V2CN (P4/mmm) (under biaxial strain of -0.8% in the (110) plane) was studied in LDA, where its N(E) within ~0.2 eV of EF equals 0.602 states/eV per atom, its avg. Fermi velocity vF equals 4.873 10⁵ m/s, its total energy per atom referenced to zero strain equals 2.616 meV atom⁻¹ and its mean in-plane stress (negative in compression) equals -6.926 GPa.

SnGe (P-3m1) was studied in WC, where its theoretical band-gap energy equals 0.00 eV.

Al2Ni (Fm-3m) (lattice parameters set to Al2Cu values) was studied in MACE-MPA-0 (machine-learned potential), where its bulk elastic modulus equals 77 GPa.

Within PET-OMat-S (machine-learned potential), Ge3Si (P3m1) (under biaxial strain of +0.75% in the (0001) plane) is found to have a V/N of 23.2 Å³/atom.

When La2NiTiO6 (P21/c) is measured, the ordered moment is 2.05 μB (for Ni, 1.5 K, neutron powder diffraction). Within r2SCAN, La2NiTiO6 (Fm-3m) (remark: not the ground state) is found to have a highest spin moment of any atom of 1.621 μB.

Within GFN1-xTB (tight binding), Mo6PbS8 (R-3) (under biaxial strain of +1.2% in the (0001) plane) is found to have a N(E) within ~0.4 eV of EF of 0.632 states/eV per atom, a total energy per atom referenced to zero strain of 2.726 meV atom⁻¹ and a mean in-plane stress (negative in compression) of 1.624 GPa.

Within PBEsol, Fe2CoNi (Pmmm) is found to have a maximum first-shell bond length around cobalt of 2.504 angstrom.

AuSbS2 (C2/m) (at p = 1.5 GPa) was studied in r2SCAN, where its density of states at the Fermi energy equals 0.209 states/eV per atom and its avg. Fermi velocity vF equals 8.213 10⁵ m/s.

Within PBE0, AsNbO4 (Pnna) is found to have a theoretical band-gap energy of 4.43 eV.

Within PET-MAD-S 1.6 (machine-learned potential), cubic BaTiO3 (Pm-3m) (-1.6% biaxial strain in the (001) plane) is found to have a lowest Γ-point phonon frequency excluding acoustic modes (imaginary reported as negative) of -236.3 cm⁻¹.

Within r2SCAN, Ba2SrCr2O6 (I4/mmm) is found to have a magnetization M of 0.55 μB/atom.

ReNiP (Pnma) was studied in PET-OMat-S (machine-learned potential), where its Voigt–Reuss–Hill shear modulus equals 103.8 GPa, its VRH-averaged elastic modulus E equals 273.9 GPa, its νH equals 0.320, its longitudinal sound velocity vl (polycrystalline) equals 5.573 km/s, its transverse acoustic velocity vT in polycrystalline form equals 2.868 km/s and its ΘD (elastic) equals 416.4 K.

cubic YSn3 was studied in r2SCAN (remark: without LO-TO splitting), where its top zone-centre optical mode equals 147 cm⁻¹.

Within rev-vdW-DF2, an ultrathin sheet of WMo3SeTe7 is found to have a N(E) within ~0.2 eV of EF of 0.248 states/eV per atom.

As measured, unstrained AlSb (zincblende, F-43m) has a smallest direct gap of 2.3 eV (295 K, critical point E0, electroreflectance). wurtzite AlSb (under biaxial strain of -1.2% in the (0001) plane) was studied in HSE06@PBE, where its theoretical Eg^dir equals 1.701 eV.

rutile ZnF2 (uniaxial strain ∥ [001]: -3%) was studied in PBE, where its electron effective mass equals 0.44 m_e.